Simulation summary

According to r2SCAN, Ru5Ag3 [Amm2, orthorhombic] has a volume of 15.2 Å³/atom.

At the r2SCAN+SOC level, SrMg2PtPb [Fmm2, orthorhombic] shows a volume of 25.1 Å³/atom.

At the SevenNet-0 (machine-learned potential) level, Sc2CaSnO6 [R3, rhombohedral] shows a volume of 12.8 Å³/atom.

Experiment gives unstrained Cr3Si (Pm-3n) a volume of 11.81 Å³/atom (diffraction). According to PET-OMat-S (machine-learned potential), Cr3Si (trichromium silicide) [Pm-3n, cubic] (-1.2% biaxial strain parallel to (001)) has a volume of 11.3 Å³/atom.